Computed values

With r2SCAN, we obtain for Cr3IrN (space group Pm-3m) a TDDFT absorption depth at 30.4 nm of 21.1 nm, a TDDFT absorption depth at 58.4 nm of 5.1 nm, a reflectance at a wavelength of 30.4 nm from time-dependent density functional theory of 0.58 % and a reflectance at a wavelength of 58.4 nm from time-dependent density functional theory of 26.0 %.
Calculations on the (100) surface of Mg2CdSe3 (space group Cmc21) with r2SCAN yield a surface energy of 0.43 J m⁻².
Calculations on O3 Pb1 Rb2 (space group Cmc2_1) with a learned potential, harmonic, on a structure that the potential relaxed and DFT didn't yield a frequency of the softest zone-centre optic mode with a machine-learning interatomic potential (negative when imaginary) of 68 cm-1, a highest Γ-point phonon frequency without LO-TO splitting (machine-learning potential) of 614 cm-1, a lowest cell-doubling zone-boundary phonon frequency (MLIP, imaginary modes shown as negative) of 30 cm-1, a wavenumber of the largest imaginary mode from a machine-learned force field (written as negative, 0 if absent) of 0 cm-1, a MLIP maximum phonon frequency of 632 cm-1 and a first moment of the normalised phonon DOS from a machine-learned potential of 222 cm-1.
Calculations on MgAl6O10 (space group Cm) with r²SCAN0 yield a calculated density of 3.70 g/cm³ and an energy above the convex hull of competing phases of 42 meV/atom.
Calculations on Ac6 Np1 O12 (space group R-3) with r2SCAN (remark: without scattering by spins) yield a κ_L along a at room temperature (BTE, r2SCAN) of 4.14 W m-1 K-1, a b-axis κ_l at room temperature obtained by solving the BTE with the r²SCAN functional of 4.14 W m-1 K-1, a c-axis phonon thermal conductivity κ_ph at room temperature (Boltzmann transport equation, r²SCAN meta-GGA) of 4.71 W m-1 K-1, a r2SCAN-BTE orientationally averaged lattice thermal conductivity at room temperature in the isotopically pure limit of 4.33 W m-1 K-1 and a κ_L along the highest-κ direction at room temperature (r2SCAN, BTE) of 4.71 W m-1 K-1.
With Boltzmann equation in the hybrid HSE06, we obtain for Al1 Gd3 O6 (space group Cmc2_1) a relative coherence contribution to the lattice thermal conductivity at room temperature (BTE, HSE06) of 9.32 % and an average phonon linewidth-to-frequency ratio at room temperature from the Boltzmann transport equation with HSE06 of 2.16 %.
With r²SCAN+rVV10, we obtain for a (101) slab of Cl6 Hf1 Te4 (space group P-1) a surface energy of 0.21 J m⁻².
With HSE06, we obtain for K1 O3 Pd2 (space group R-3m) (temperature: 300) a BTE-calculated κ_latt in the direction of easiest heat flow at room temperature (DFT-HSE06) of 12.34 W m-1 K-1, an average isotopically pure lattice thermal conductivity at room temperature (BTE, HSE06) of 9.55 W m-1 K-1, a four-phonon scattering fraction for heat-carrying phonons at room temperature (BTE, HSE06) of 11.1 %, a mean free path above which phonons carry half of the heat at room temperature (Boltzmann transport, HSE06) of 33.9 nm, a 300 K lattice thermal conductivity (LTC) along a from the Peierls–Boltzmann equation using HSE06 of 12.34 W m-1 K-1 and a BTE-calculated LTC along the b axis at room temperature using HSE06 of 12.34 W m-1 K-1.
With r2SCAN, we obtain for a (110) slab of Cs1 H1 S1 (space group I4/m) a surface energy of 0.16 J m⁻².
With r2SCAN, we obtain for Ag3 Mg1 Y2 (space group P-3m1) a net magnetization of 0.00 μ_B/atom.
Calculations on Sc6MgNi2 (space group Immm) with r2SCAN yield a calculated density of 3.67 g/cm³, an energy above the convex hull of competing phases of 26 meV/atom, an atomization energy per atom of 4.12 eV per atom and an electronic DOS g(E_F) of 1.23 per eV per atom.
With HSE06 with independent particles, at 193 nm, we obtain for elpasolite K2NaScF6 (space group Fm-3m) an optical birefringence at λ = 193 nm calculated from HSE06 bands (provided ħω is below the direct bandgap) of 0.000 and an index of refraction at λ = 193 nm (HSE06, if hν is below the direct bandgap) of 1.49.
Calculations on Ni3 Rh1 Sm4 (space group Pmm2) with r2SCAN yield an E_f of -0.45 eV per atom.
Calculations on Ge3 Sc1 Te6 (space group P2_1/m) with r²SCAN+rVV10 yield a MFP below which phonons contribute 50% of κ_lat at room temperature (r²SCAN, BTE) of 7.8 nm and a four-phonon contribution to the total scattering rate of heat-carrying phonons at room temperature (BTE, r2SCAN) of 10.0 %.
With r²SCAN+rVV10, we obtain for the (010) surface of BaO3 (space group Aea2) a VBM depth below vacuum of 4.71 eV.
Calculations on a (0001) slab of Hf1 N1 Sc1 (space group P3m1) with r2SCAN yield a surface energy of 1.67 J m⁻².
Calculations on Cu2 Fe1 O4 (space group Imma) with Boltzmann equation in r²SCAN+U yield a relative contribution of phonon coherences to the lattice thermal conductivity at room temperature (BTE, r2SCAN+U) of 13.00 % and a r2SCAN+U average phonon linewidth-to-frequency ratio at room temperature of 3.0 %.
With QSGW, we obtain for perovskite CaPbO3 a minimum direct band gap (QSGW) of 2.74 eV.
With r²SCAN+U, we obtain for Bi1 O10 V5 (space group P1) a V/N of 11.4 Å3/atom.
Calculations on Hg1 Sb2 (space group P-3m1) with r²SCAN+rVV10 yield a net magnetization of 0.00 μ_B/atom.
With r²SCAN+rVV10, for the best-conducting or the mean polarisation, we obtain for Cd3 Na13 (space group Amm2) a lowest plasmon energy ħω_p (highest-conductivity or averaged polarization) of 6.99 eV.
Calculations on Ca5 Cr2 N7 (space group P-1) with r2SCAN yield an E_f of -1.18 eV per atom.
With r²SCAN+rVV10, we obtain for α-GeSe a κ_L along a at room temperature (BTE, r2SCAN) of 1.40 W m-1 K-1, a b-axis κ_l at room temperature obtained by solving the BTE with the r²SCAN functional of 9.00 W m-1 K-1, a c-axis phonon thermal conductivity κ_ph at room temperature (Boltzmann transport equation, r²SCAN meta-GGA) of 3.64 W m-1 K-1, a MFP below which phonons contribute 50% of κ_lat at room temperature (r²SCAN, BTE) of 23.9 nm, a r2SCAN-BTE orientationally averaged lattice thermal conductivity at room temperature in the isotopically pure limit of 4.93 W m-1 K-1 and a four-phonon contribution to the total scattering rate of heat-carrying phonons at room temperature (BTE, r2SCAN) of 12.0 %. As measured, it has a thermal conductivity of 2.2 W/(m K) (polycrystal, 300 K) and a thermal conductivity of 1.8 W/(m K) (polycrystal, 300 K).
Calculations on sillimanite (Al2SiO5) with r²SCAN+rVV10 yield a V/N of 10.3 Å3/atom. When it is measured, the volume is 10.35 Å³/atom (diffraction).
With r²SCAN+rVV10, we obtain for a (0001) slab of B1 S1 (space group R3m) a surface energy of 0.15 J m⁻².
Calculations on ε-Ti2N with r2SCAN yield an E_f of -1.46 eV per atom. As measured, it has a formation enthalpy of -397.4 kJ/mol (handbook value quoted as experimental).
With r2SCAN, we obtain for Co5 Ga1 Mn4 (space group P4/mmm) a modulus of rigidity of 112 GPa and a modulus of elasticity in tension of 280 GPa.
Calculations on Ge1 In1 Se1 (space group R-3m) with r²SCAN+rVV10 yield a calculated density of 5.40 g/cm³, an energy above the convex hull of competing phases of 6 meV/atom and an atomization energy per atom of 3.56 eV per atom.
With r2SCAN, we obtain for Sc3 Si1 Te2 (space group R-3m) a bulk modulus K of 70 GPa.
Calculations on Na3BeAlSi2O8 (space group P21212) with r2SCAN yield a calculated density of 2.69 g/cm³, an energy above the convex hull of competing phases of -11 meV/atom and an atomization energy per atom of 5.67 eV per atom. Measurements on it find a density of 2.4 g/cm³ (orthorhombic, single crystal, measured density).
Calculations on a (110) slab of Be1 Cd1 S2 (space group Pna2_1) with r²SCAN+rVV10 yield a surface energy of 0.63 J m⁻².
Calculations on a (01-12) slab of B2 Ni1 O6 Sn1 (space group R-3) with r²SCAN+U yield a surface energy of 1.17 J m⁻².